Computed values

[LDA] Heusler NbCo2Al in Fm-3m, #225: density of states within about 0.2 eV of the Fermi energy = 0.689 states/eV per atom, average band velocity magnitude at E_F = 2.300 10⁵ m/s, spin polarization P close to the Fermi level = 3.80 %, maximum site-projected spin moment = 0.885 Bohr magnetons [expt.: ordered moment 0.67 μB (for Co)]
[WC] Mg2Ir2Al in Immm, #71: density of states within about 0.2 eV of the Fermi energy = 0.406 states/eV per atom
[PET-OMat-S (machine-learned potential)] FeCoNiPt in Pmmm, #47: cell volume per atom = 12.4 Å³/atom
[PBEsol] YCo2Ag in P4/mmm: mass density = 8.547 g/cc, average distance from each atom to its closest neighbor = 2.754 Å, unit-cell edge length a = 4.040 Å, c-axis lattice parameter = 3.745 Å, average distance from the Y site to its 12 nearest neighbors = 2.789 Å
[DD-PBE0] berndtite (SnS2) in P-3m1, #164: calculated direct band gap = 2.718 eV [expt.: smallest direct gap 2.88 eV (optical measurement)]
[r2SCAN] PNS in I212121, #24: calculated E_gap = 2.88 eV
[PBEsol] Ge4Te3Se in R3m: G_H = 31.62 GPa, isotropic Young's modulus in the Voigt–Reuss–Hill (VRH) scheme = 76.60 GPa, second-order elastic constant C11 = 99.37 GPa, second-order elastic constant C12 = 20.20 GPa, second-order elastic constant C13 = 29.11 GPa, second-order elastic constant C33 = 54.24 GPa
[r2SCAN] MgMo2Se4 in Fd-3m, #227 (remark: not the ground state; doubtful: the cells may be in different spin or electronic states, so their differences needn't come from the stated change): heat of formation = -0.68 eV per atom
[HSE06] NbZrCN in R3m, on the lattice of VZrCN (remark: without LO-TO splitting): ω_max(Γ) = 728 cm-1
[HSE06] Nb2AgC in P63/mmc, #194: cell volume per atom = 15.1 Å³/atom
[optPBE-vdW] MgZnO2 in Pmn21, #31: calculated direct band gap = 1.841 eV [expt.: MgZnO2 (alloy, P63mc): band gap 4.5 eV (film)]
[PBEsol] HgHfF6 in Fm-3m, #225: heat of formation = -2.90 eV per atom